zirconium carbosulfide MAX phase, compare: mixture
functional: RPBE
E_g (RPBE): 0.00 eV
experiment: band gap 0 eV (211 MAX phase, hexagonal, metallic, no gap)

titanium diphosphide (Pnma, no. 62), compare: mixture
functional: RPBE
E_g (RPBE): 0.00 eV